Within r2SCAN+SOC, P substituting for Te in ScPd5Te (P4/mmm) (1 in 4) is found to have a density of states within about 0.4 eV of the Fermi level of 0.332 states/eV per atom. Within GGA-PBEsol, the (11-20) surface of KCrO2 (P63/mmc) (4.6 Å film) (remark: not the ground state) is found to have a magnetic moment of 0.75 μB/atom. Within HSE, Ba3InO (Pm-3m) is found to have a formation energy of -1.26 eV/atom. O substituting for N (next to 3 Hf and 3 V) in HfV3Ga2N2 (P3m1) (1 in 8) was studied in HSE, where its substitution energy equals -0.86 eV. Within r²SCAN, a titanium substitutional on yttrium (TiY) (14-fold site) in Y3CTe (Cmcm) (1/18 substitution) is found to have a density of states within about 0.4 eV of the Fermi level of 0.656 states/eV per atom. Within HSE06+D3(BJ), an antimony substitutional on platinum (SbPt) (next to 3 Pt and 3 Te) in Pt2Te3 (R-3m) (1/16 substitution) is found to have a substitution energy of 1.47 eV. the (100) Cd5SSe4 surface (I-4) (4.8 Å thick) was studied in HSE, where its electron affinity equals 3.98 eV. A neutral nickel-site vacancy (VNi) (13-fold site) in Ni3Au4 (I4/mmm) (35-atom supercell, Ni-rich conditions) was studied in GGA-PBEsol, where its formation energy equals 0.76 eV. Sr3SeF3 (R-3) was studied in HSE, where its theoretical widest gap near the Fermi level equals 2.360 eV and its theoretical gap between filled and empty levels equals 1.344 eV. Within rev-vdW-DF2, Sr2AuN (R-3m) (remark: doubtful) is found to have a hole mass (harmonic mean over directions) of 1.355 m_e. Within HSE, the (100) Hf4Rh3Zn surface (I4/mmm) (6.9 Å thick) (remark: doubtful: it includes the strain energy of another functional's geometry) is found to have a surface energy of 1.58 J/m2. Within AM05, ZnWSe4 (Pnc2) is found to have a density of states within about 0.4 eV of the Fermi level of 0.412 states/eV per atom. Neutral gallium on the indium site (GaIn) (site 1 of 2) in Sc3In3Ga2N8 (C2/m) (48-atom supercell, referenced to the pure elements) was studied in HSE (remark: doubtful: it includes the strain energy of another functional's geometry), where its formation energy equals -0.64 eV. Within mBJ, PbCrO4 (I41/a) is found to have an electron effective mass of 1.56 m_e. Within GGA-PBEsol, Ti5TaSb2 (P-4m2) is found to have a volume of 17.2 Å³/atom. Sn3Se4 (C2/m) was studied in MACE-MPA-0 (machine-learned potential), where its formation energy equals -0.36 eV/atom. Within HSE, Pd6TeS (Amm2) (remark: doubtful: it relaxed to a cell whose proportions differ from the given one's by over 8%) is found to have a density of states within about 0.4 eV of the Fermi level of 0.295 states/eV per atom. NaCu4S4 (P-3m1) was studied in AM05 (remark: doubtful: it includes the strain energy of another functional's geometry), where its formation energy equals -0.33 eV/atom. Within LDA, the (010) RbBeCl3 surface (Cmc21) (13.7 Å thick) is found to have an electron affinity of 2.17 eV. Within r²SCAN, a neutral nickel-site vacancy (VNi) (site 2 of 3) in Ni3Au3InSn5 (P3m1) (supercell of 36 atoms) is found to have a mean outward shift of the defect site's first shell of neighbours of -0.029 Å and a largest shift of a host atom of 0.052 Å. A magnesium substitutional on sodium (MgNa) in NaLi2CrO4 (I-42m) (1/4 substitution) was studied in HSE (remark: doubtful: it includes the strain energy of another functional's geometry), where its substitution energy equals -1.08 eV. A neutral Al vacancy in NbVAl2 (P4/mmm) (32-atom cell) was studied in GGA-PBEsol, where its density of states within about 0.4 eV of the Fermi level equals 0.722 states/eV per atom. Within r²SCAN, a tantalum substitutional on niobium (TaNb) in Nb2Pt9Au (P4/mmm) (1/8 substitution) is found to have a density of states within about 0.4 eV of the Fermi level of 0.464 states/eV per atom. Within HISS, the (11-20) ZnInPS surface (R3m) (4.0 Å thick) is found to have a theoretical band gap of 3.45 eV. Within HSE, the (11-20) surface of RaWF6 (R-3m) (7.6 Å film) (remark: doubtful: it includes the strain energy of another functional's geometry) is found to have a surface energy of 0.22 J/m2. Hf2Zn2Ga (Cmmm) was studied in r2SCAN+rVV10, where its density of states within about 0.2 eV of the Fermi level equals 0.410 states/eV per atom. Within HSEsol, Sr5Se4Te (I4/m) (remark: doubtful) is found to have an electron effective mass of 0.37 m_e. Experimentally, bulk LiO (P63/mmc) has an optical gap of 3.0 eV (powder, 295 K, UV/Vis diffuse reflectance). the (11-20) LiO surface (P-6m2) (4.7 Å thick) was studied in HSE12, where its theoretical band gap equals 3.92 eV. Experimentally, LaGaO3 (Pnma) has a band gap of 4.4 eV (orthorhombic perovskite). orthorhombic perovskite LaGaO3 was studied in r²SCAN, where its theoretical widest gap near the Fermi level equals 4.396 eV and its theoretical gap between filled and empty levels equals 4.396 eV. the (100) Ba4PI5 surface (C2/m) (10.1 Å thick) was studied in PET-OMAD-S (machine-learned potential), where its surface energy equals 0.07 J/m2. Within r²SCAN, Zr8C5N3 (R-3m) is found to have a density of states within about 0.4 eV of the Fermi level of 0.219 states/eV per atom. Within HISS, a sheet of CoAlCl6 (C2) (2 layers) is found to have an ionization potential of 9.13 eV.